Computed values

r2SCAN gives tetragonal Pd$_{5}$Ni$_{7}$Ti$_{2}$Sc$_{2}$ (I$\bar{4}$2m, #121) a density of states within about 0.4 eV of the Fermi level of 0.727 states/eV per atom.
LDA gives monoclinic Pt$_{3}$TaSe$_{8}$ (C2/m, #12) (+0.8% strain applied along the [001] axis) a density of states within about 0.4 eV of the Fermi level of 0.312 states/eV per atom.
optB88-vdW gives monoclinic Al$_{4}$Ru$_{6}$SiGe (C2/m, #12) ([100] axis strained by +1%, remaining dimensions unchanged) a density of states within about 0.4 eV of the Fermi level of 0.570 states/eV per atom.
r2SCAN predicts that Mg8Ag6AlIn (I4/mmm) has a density of states within about 0.4 eV of the Fermi level of 0.281 states/eV per atom.
WC gives TaNb3As4 (P21/m) (at 3 GPa) a density of states within about 0.4 eV of the Fermi level of 0.534 states/eV per atom.
r2SCAN gives orthorhombic AlHf$_{7}$C$_{2}$N$_{2}$ (Pmm2, #25) (+3% equibiaxial strain in (001), other strain components zero) a density of states within about 0.4 eV of the Fermi level of 0.468 states/eV per atom, an energy relative to the unstrained cell of 38.77 meV/atom and a mean in-plane stress, positive in tension of 12.73 GPa.
mTASK predicts that monoclinic WMo$_{2}$Nb$_{3}$C$_{2}$N$_{4}$ (Cm, #8) has a density of states within about 0.4 eV of the Fermi level of 0.268 states/eV per atom.
PBEsol gives Ba2SrFe3O9 (P-3m1) (+1.5% shear strain between [11-20] and [1-100]) a density of states within about 0.4 eV of the Fermi level of 0.245 states/eV per atom, a spin polarisation near the Fermi level of -28.07 %, a largest spin moment on one atom of 2.759 μB, an energy relative to the unstrained cell of 0.853 meV/atom and a shear stress of 1.593 GPa.
LDA predicts that RuIrNi4Al2C (P4/mmm) has a density of states within about 0.4 eV of the Fermi level of 0.667 states/eV per atom.
rev-vdW-DF2 predicts that monoclinic nickel thiogallate (C2/m, #12) ((001)-plane biaxial strain: -3%) has a density of states within about 0.4 eV of the Fermi level of 0.291 states/eV per atom, a largest spin moment on one atom of 0.904 μB, an energy relative to the unstrained cell of 16.55 meV/atom and a mean in-plane stress, positive in tension of -4.617 GPa.
PBEsol gives cubic GaNi$_{2}$S$_{4}$ (Fd$\bar{3}$m, #227) a density of states within about 0.4 eV of the Fermi level of 0.662 states/eV per atom, a shear modulus (Hill average) of 32.92 GPa, a Young's modulus (Hill average) of 89.56 GPa, an elastic constant C11 of 130.2 GPa, an elastic constant C12 of 94.88 GPa and an elastic constant C44 of 49.88 GPa.
PBEsol predicts that CoOF (P41212) (spins up-down-up-down) has a density of states within about 0.4 eV of the Fermi level of 0.759 states/eV per atom, a largest spin moment on one atom of 1.730 μB and an energy relative to the parallel start of -21.88 meV per Co atom.
r2SCAN gives InSnCu2 (P-3m1) (P-3m1 order with 75% unlike pairs) a density of states within about 0.4 eV of the Fermi level of 0.325 states/eV per atom and an energy relative to the P-3m1 order with 50% unlike pairs of -2.461 meV/atom.
r2SCAN predicts that Nb2WTiO8 (Cmmm) has a density of states within about 0.4 eV of the Fermi level of 0.373 states/eV per atom, a shear modulus (Hill average) of 110.5 GPa, a Young's modulus (Hill average) of 290.3 GPa, a Poisson's ratio (Hill average) of 0.314, a longitudinal speed of sound in a polycrystal of 7.815 km/s and a transverse speed of sound in a polycrystal of 4.070 km/s.
BEEF-vdW gives TaVAl6 (P4/mmm) a density of states within about 0.4 eV of the Fermi level of 0.232 states/eV per atom.
LDA gives MnPb2 (I4/mcm) (remark: not the ground state) a density of states within about 0.4 eV of the Fermi level of 0.741 states/eV per atom, a spin polarisation near the Fermi level of -19.66 %, a shear modulus (Hill average) of 34.20 GPa, a Young's modulus (Hill average) of 86.96 GPa, an elastic constant C11 of 115.2 GPa and an elastic constant C12 of 32.54 GPa.
r2SCAN gives tetragonal Ru$_{4}$MnSi$_{3}$ (I4/mmm, #139) (lattice parameters set to MnRu$_{4}$Ge$_{3}$ values) a density of states within about 0.4 eV of the Fermi level of 0.398 states/eV per atom and a largest spin moment on one atom of 3.701 μB.
HSE06 predicts that monoclinic Sn$_{2}$Ba$_{4}$Sb$_{5}$ (P2/m, #10) (lattice parameters set to Ba$_{4}$Sn$_{2}$Bi$_{5}$ values) has a density of states within about 0.4 eV of the Fermi level of 0.363 states/eV per atom.
r2SCAN+SOC predicts that hexagonal W$_{3}$Te$_{4}$ (P6$_{3}$/m, #176) has a density of states within about 0.4 eV of the Fermi level of 0.566 states/eV per atom.
r2SCAN gives Lu3MnFeSb3O14 (R-3m) (remark: not the ground state) a density of states within about 0.4 eV of the Fermi level of 0.135 states/eV per atom, a spin polarisation near the Fermi level of -90.82 % and a largest spin moment on one atom of 4.518 μB.
PBEsol predicts that CoRuCu10 (Pm) has a density of states within about 0.4 eV of the Fermi level of 0.661 states/eV per atom, a spin polarisation near the Fermi level of -16.95 % and an energy relative to the Cm order of -2.034 meV/atom.
vdW-DF3-opt1 gives triclinic RhCoW$_{2}$ (P1, #1) (P1 ordered phase, 50% dissimilar pairs) a density of states within about 0.4 eV of the Fermi level of 0.834 states/eV per atom.
HSE06 predicts that cubic GaNiCoTa (F$\bar{4}$3m, #216) has a density of states within about 0.4 eV of the Fermi level of 0.632 states/eV per atom.
HSE12s+SOC predicts that trigonal ordered ZrSe$_{1.2}$Te$_{0.8}$ (P$\bar{3}$m1, #164) has a density of states within about 0.4 eV of the Fermi level of 0.191 states/eV per atom.
PBEsol gives monoclinic Zr$_{2}$HfCo$_{2}$S$_{8}$ (C2/m, #12) (lattice parameters set to Mn$_{2}$HfZr$_{2}$S$_{8}$ values) a density of states within about 0.4 eV of the Fermi level of 0.617 states/eV per atom, a spin polarisation near the Fermi level of -27.88 % and a largest spin moment on one atom of 1.052 μB.
OFR2 predicts that tetragonal AuMn$_{3}$N (P$\bar{4}$m2, #115) ((110)-plane biaxial strain: +3%) has a density of states within about 0.4 eV of the Fermi level of 0.613 states/eV per atom and a largest spin moment on one atom of 3.630 μB.
LDA predicts that monoclinic Al$_{4}$Ni$_{7}$Y (Pm, #6) has a density of states within about 0.4 eV of the Fermi level of 0.493 states/eV per atom.
LDA gives AgAu3O4 (P-1) (P-1 order with 43% unlike pairs) a density of states within about 0.4 eV of the Fermi level of 0.376 states/eV per atom.
PBEsol predicts that hexagonal Ga$_{2}$Mo (P6$_{2}$22, #180) has a density of states within about 0.4 eV of the Fermi level of 0.451 states/eV per atom.
PBEsol+SOC predicts that hcp cobalt metal (P6$_{3}$/mmc, #194) (all spins aligned parallel) has a density of states within about 0.4 eV of the Fermi level of 1.038 states/eV per atom, a largest spin moment on one atom of 1.532 μB and a largest orbital moment on one atom, in size of 0.066 μB. In the lab, Co (P63/mmc) shows an ordered moment of 1.71 μB (powder, for Co).
rVV10 gives orthorhombic USSe (Pnma, #62) (+0.5% strain applied along the [100] axis) a density of states within about 0.4 eV of the Fermi level of 1.403 states/eV per atom, a spin polarisation near the Fermi level of 97.00 % and a largest spin moment on one atom of 1.919 μB.
r2SCAN+SOC predicts that cubic Cd$_{8}$IrCu$_{3}$ (Pm$\bar{3}$m, #221) (lattice parameters set to Cu$_{3}$IrIn$_{8}$ values) has a density of states within about 0.4 eV of the Fermi level of 0.389 states/eV per atom.